We ran rSCAN on NiRhAl4 intermetallic [No. 123] and found that its volume per atom is 16 A^3/atom.
When BaHfS3 [Pnma] is calculated with PET-OMat-S (machine-learned potential), the volume per atom is 25 A^3/atom.
When BaSrLa2V2O8 [No. 38] is calculated with r²SCAN, the volume per atom is 14 A^3/atom.
We ran r²SCAN on CuAg3Si2S2Se4 [No. 1] and found that its volume per atom is 22 A^3/atom.
We ran PET-OMAD-S (machine-learned potential) on CaMg2Y3 [P4/mmm] and found that its volume per atom is 29 A^3/atom.
We ran HSE on KAuC2 [P42/mmc] and found that its volume per atom is 26 A^3/atom.
When TiNbZn6 intermetallic [No. 123] is calculated with r²SCAN, the volume per atom is 15 A^3/atom.
We ran rev-vdW-DF2 on Zr4TeSSe6 [No. 6] and found that its volume per atom is 26 A^3/atom.
We ran DFT-LDA on ZrTiSiGeTe2 [No. 25] and found that its volume per atom is 20 A^3/atom.
When Zn3HgSSeTe2 [Fmm2] is calculated with Stillinger-Weber (force field), the volume per atom is 26 A^3/atom.
When CaMg2S3 [Immm] is calculated with r²SCAN, the volume per atom is 19 A^3/atom.
We ran r²SCAN on iron arsenide (FeAs4) [No. 12] and found that its volume per atom is 18 A^3/atom.
We ran SOGGA on Ti2Mn2Co2SnGe [P-4m2] and found that its volume per atom is 13 A^3/atom.
We ran r²SCAN on nickel boride (Ni3B) [No. 121] and found that its volume per atom is 9 A^3/atom. As measured, Ni3B (Pnma) has a volume of 9.48 Å³/atom (293 K, diffraction).
We ran GGA-PBEsol on calcium tin cadmium oxide (CaSnCd2O4) [No. 25] and found that its volume per atom is 18 A^3/atom.
We ran MACE-MPA-0 (machine-learned potential) on V2WSi3Ge3 [No. 5] and found that its volume per atom is 14 A^3/atom.